r2SCAN meta-GGA gives CuLaGe3 (I4mm) a phonon-limited basal-plane resistivity at 300 K of 15.53 μΩ·cm, an e-ph resistivity at 300 K (I ∥ c) of 88.75 μΩ·cm, a λ of 0.587 and an electron MFP at 300 K of 6.601 nm. SG4 predicts that Ga2Sc2La (I4/mmm) has a cell volume per atom of 23 Å^3/atom. DFT-LDA predicts that InCu2Ti (Fm-3m) (fixed ScCu2In cell) has a N(E) within ~0.2 eV of E_F of 0.500 states/eV per atom and a Fermi velocity averaged over the Fermi surface of 4.303 10⁵ m/s. BLYP gives orthorhombic ZnGeN2 (+1% strain applied along the [100] axis) a calculated smallest valence-to-conduction band gap at the same k-point of 2.043 eV. Experimentally, unstrained ZnGeN2 (Pna21) has a band gap of 3.2 eV (powder, diffuse reflectance at room temperature). HSE06 hybrid DFT gives BaSn2S3 (C2/c) a calculated smallest valence-to-conduction band gap at the same k-point of 2.219 eV. DFT (PBEsol) predicts that Hg8S5Te3 (P3m1) has a bulk modulus K of 50 GPa. HSE06 hybrid DFT gives InLi4La (Cmmm) a cell volume per atom of 23 Å^3/atom. GW (G₀W₀@HSE06) gives SnZnCu2S3Se (P1) a calculated band-gap energy of 1.0 eV.